Calculated properties

1. Ga5Sb3Se3 [Pmm2, no. 25]: GGA-PBEsol volume 27.7 A^3/atom
2. CaCu2GeS4 [I-42m, no. 121]: r²SCAN+rVV10 hole effective mass (harmonic mean over directions) 0.948 m_0
3. corundum-type indium oxide [R-3c, no. 167]: DD-r²SCANH theoretical maximum gap around the Fermi energy 3.371 eV, theoretical energy gap between occupied and unoccupied states 3.371 eV [lab value: optical gap = 3.7 eV (corundum (α))]
4. Sr2Ti2Sb2OF2 [I4/mmm, no. 139], Sn dopant on a Sb site, 1-in-8 replacement: GGA-PBEsol ΔE_sub 0.78 eV
5. γ-PdCl2 [P21/c], sheet, 1 layer: PBEsol+DMFT highest long-lived on-site d-electron moment in the paramagnetic (PM) phase 0.000 μB, max. d-shell μ_inst 0.834 μB
6. ScAl2 [P6_3/mmc, no. 194], Ta dopant on a Sc site, 1-in-12 replacement: GGA-PBEsol ΔE_sub 1.03 eV
7. CaAg2GeS4 [I222, no. 23]: GGA-PBEsol formation enthalpy -0.71 eV/atom
8. Hf8C4N [R-3m], Bi substituting for Hf (3-fold site), 1 in 16: r²SCAN ΔE_sub 4.28 eV
9. CuFeS2 [I-42d]: PET-OMat-S (machine-learned potential) (remark: not the ground state) volume 17.5 A^3/atom [lab value: volume = 18.22 Å³/atom (diffraction)]
10. Au5Sb3 [Pmm2], neutral Sb vacancy (site 1 of 3), 32-atom cell, Au-rich: HSE (remark: doubtful: it includes the strain energy of another functional's geometry) E_f 0.09 eV
11. Ni2AuGa, (100)-cut slab, ~9 Å thick, indexed on the ordered crystal's axes, outermost Ni replaced by Pd: GGA-PBEsol mean density of states in a window of roughly ±0.2 eV centred on EF 0.492 states/eV per atom
12. 2H-tungsten diselenide [P6_3/mmc, no. 194]: r²SCAN+rVV10 theoretical maximum gap around the Fermi energy 1.123 eV, theoretical energy gap between occupied and unoccupied states 1.123 eV [lab value: band gap = 1.2 eV (n-type)]